[r2SCAN] MgAgSb (magnesium silver antimonide) (P4/nmm): V/N = 23 Å³/atom; vs expt.: MgAgSb (I-4c2): volume 22.27 Å³/atom (diffraction)
[r2SCAN] Cs2YAlF6 (R3m): V/N = 27 Å³/atom
[r2SCAN] Co₂SrO₆ (P3̄1m): V/N = 12 Å³/atom
[r2SCAN] CsAu(SeO4)2 (C2/m): V/N = 17 Å³/atom